{"formula": "skippenite (Bi2Se2Te)", "sg": "R-3m", "case": "ε = +3.6% along [0001], all other strain components zero", "xc": "rev-vdW-DF2", "computed energy gap [eV]": 0.7, "experimental value": "unstrained Bi2Se2Te (alloy, R-3m): band gap = 0.25 eV (ARPES at 10-80 K)"}
{"formula": "orthorhombic silicon monophosphide", "sg": "Cmc2_1", "xc": "r²SCAN+rVV10", "computed energy gap [eV]": 1.4, "experimental value": "band gap = 1.71 eV"}
{"formula": "C8H14O6S2", "sg": "P-1", "xc": "r²SCAN+D3(BJ)", "computed energy gap [eV]": 5.0}
{"formula": "BaSrAg2Te2F2", "sg": "P4mm", "xc": "GW (G0W0@PBEsol)", "computed energy gap [eV]": 2.3}
{"formula": "Co2Al3", "sg": "P-3m1", "case": "+2% biaxial strain in the (11-20) plane", "xc": "HSE", "computed energy gap [eV]": 0.0}
{"formula": "Hf2NbTe6", "sg": "C2/m", "xc": "MGGAC", "computed energy gap [eV]": 0.0}
{"formula": "IrAgCu2Ga4", "sg": "P3m1", "xc": "HSE", "computed energy gap [eV]": 0.0}
{"formula": "RbLaSe2", "sg": "R-3m", "case": "constrained to the RbLaS2 lattice", "xc": "GGA-PBEsol", "computed energy gap [eV]": 1.9}
{"formula": "ordered Ta0.5Nb0.5Sn2", "sg": "I422", "xc": "r²SCAN", "computed energy gap [eV]": 0.0}
{"formula": "Nb4Ru4CN3", "sg": "Pmm2", "xc": "HSE", "computed energy gap [eV]": 0.0}
{"formula": "CuZn5", "sg": "Cmmm", "xc": "GGA-PBEsol", "computed energy gap [eV]": 0.0}
{"formula": "ordered PbGe0.25Si1.75", "sg": "P3m1", "case": "under 8 GPa", "xc": "DFT-LDA", "computed energy gap [eV]": 0.0}
{"formula": "Ag2SbGaSe4", "sg": "Ama2", "xc": "MVS", "computed energy gap [eV]": 0.3}
{"formula": "BaSrInSbO6", "sg": "F-43m", "xc": "GGA-PBEsol", "computed energy gap [eV]": 1.1}
{"formula": "CaLaIr4As4", "sg": "P4/mmm", "case": "(001) biaxial strain, ε = +1.5%", "xc": "GGA-PBEsol", "computed energy gap [eV]": 0.0}
{"formula": "C18H12N2S2", "sg": "P-1", "xc": "HSE06+D3(BJ)", "computed energy gap [eV]": 1.0}
{"formula": "HgSn2Zn3O6", "sg": "P4mm", "xc": "r²SCAN+rVV10", "computed energy gap [eV]": 0.0}
{"formula": "NbGeO4", "sg": "Cmmm", "case": "(001) biaxial strain, ε = +1%", "xc": "SCAN", "computed energy gap [eV]": 0.0}
{"formula": "SbIn3Se6", "sg": "P2_1/m", "xc": "HSEsol", "computed energy gap [eV]": 1.6}
{"formula": "InGa4PAs4", "sg": "R3m", "xc": "r²SCAN-L", "computed energy gap [eV]": 0.4}
{"formula": "HfNbCGe", "sg": "P-3m1", "case": "(11-20) biaxial strain, ε = -2.4%", "xc": "r²SCAN", "computed energy gap [eV]": 0.0}
{"formula": "ordered MgSe0.5S0.5", "sg": "P-4m2", "case": "uniaxial strain ε = -2% along [100]", "xc": "DD-r²SCANH", "computed energy gap [eV]": 4.7}
{"formula": "LiSmS2", "sg": "R-3m", "xc": "HSE", "computed energy gap [eV]": 0.0}
{"formula": "BaBi2", "sg": "Fd-3m", "xc": "HSE", "computed energy gap [eV]": 0.0}
{"formula": "K3CrO8", "sg": "I-42m", "xc": "LDA+U", "computed energy gap [eV]": 2.1}
{"formula": "C4H12CuN2O4", "sg": "P21/c", "case": "at 1 GPa", "xc": "optB86b-vdW+U", "computed energy gap [eV]": 2.5}
{"formula": "SrAgSn", "sg": "P-6m2", "xc": "r²SCAN", "computed energy gap [eV]": 0.0}
{"formula": "CsTlPdSe2", "sg": "Imm2", "xc": "SCAN", "computed energy gap [eV]": 0.8}
{"formula": "Pb2HgTe2Cl2", "sg": "C2/m", "xc": "HSE", "remark": "doubtful: it relaxed to a cell whose proportions differ from the given one's by over 8%", "computed energy gap [eV]": 2.0}
{"formula": "LiTiRhSn", "sg": "F-43m", "xc": "M06-SX", "computed energy gap [eV]": 1.8}
{"formula": "diindium sulfide (In2S)", "sg": "P6_3/mmc", "xc": "LDA+SOC", "computed energy gap [eV]": 0.0}
{"formula": "magnesium disulfate (MgS2O7)", "sg": "P-1", "xc": "GGA-PBEsol", "computed energy gap [eV]": 5.7}